| formula | symmetry | theory | formation energy per atom [eV/atom] | expt. |
|---|---|---|---|---|
| A15 Ti3Ir | Pm-3n | AM05 | -0.56 | - |
| KIn(TeO3)2 | Pnma | rVV10 | -1.48 | - |
| Cr3B4 | Immm | revPBE+D3 | -0.55 | formation enthalpy = -281.2 kJ/mol (orthorhombic, 298 K) |
| LaNiO2 | P4/mmm | revPBE+D3 | -2.13 | - |
| MnI2 | P-3m1 | rVV10 | -0.37 | formation enthalpy = -242.7 kJ/mol (298 K) |
| C54 titanium disilicide | - | rev-vdW-DF2 | -0.55 | formation enthalpy = -170 kJ/mol (give or take 0.029, by high-temperature calorimetry) |
| B2 ScIr | - | GGA-PBE | -1.02 | formation enthalpy = -179.4 kJ/mol (powder, direct synthesis calorimetry) |
| C14 HfAl2 | P63/mmc | r2SCAN0 | -0.56 | - |
| chalcopyrite silver indium disulfide | - | r²SCAN | -0.58 | - |
| PdTe2 | P-3m1 | GGA-PBE | -0.33 | formation enthalpy = -75.75 kJ/mol (298.15 K, solution calorimetry) |
| α-iron tetraphosphide | - | LDA | -0.51 | - |
| dipotassium disilicate | Cc | PET-OMATPES (a learned potential that was trained on r2SCAN), at its own relaxed structure and not DFT's | -2.74 | formation enthalpy = -2508.7 kJ/mol (monoclinic, 298 K) |
| Tm2CdS4 thiospinel | - | r2SCAN+D3 | -1.98 | - |
| MnP-type nickel monosilicide | Pnma | optB86b-vdW | -0.50 | formation enthalpy = -86.3 kJ/mol |
| RbBa2P5O15 | Pc | optB86b-vdW | -2.58 | - |
| disodium trititanate | P21/m | r2SCAN0 | -3.08 | formation enthalpy = -3479.8 kJ/mol (monoclinic, 298.15 K) |
| langbeinite-type dithallium dicadmium sulfate | - | r2SCAN, corrected for spin-orbit coupling | -1.46 | - |
| D022 TaPd3 | - | SCAN | -0.50 | formation enthalpy = -144.4 kJ/mol (direct synthesis calorimetry at 1473 K) |
| Ni2Si | Pnma | HSE | -0.57 | formation enthalpy = -132 kJ/mol, or -0.455 eV/atom (anti-PbCl2 type, low-temperature form, 298 K) |
| Tl2CdSnSe4 | I-42m | GGA-PBEsol | -0.42 | - |
| hedenbergite (CaFeSi2O6) | - | vdW-DF2 | -2.75 | formation enthalpy = -2839.9 kJ/mol (hedenbergite, 298.15 K) |
| Yb-211 (BaYb2CuO5) | - | PBE0 | -2.67 | - |
| LiBaB9O15 | R-3c | r2SCAN+rVV10 | -2.73 | - |
| Y5Sn3 | P63/mcm | revPBE+D3 | -0.83 | formation enthalpy = -582.4 kJ/mol (calorimetry) |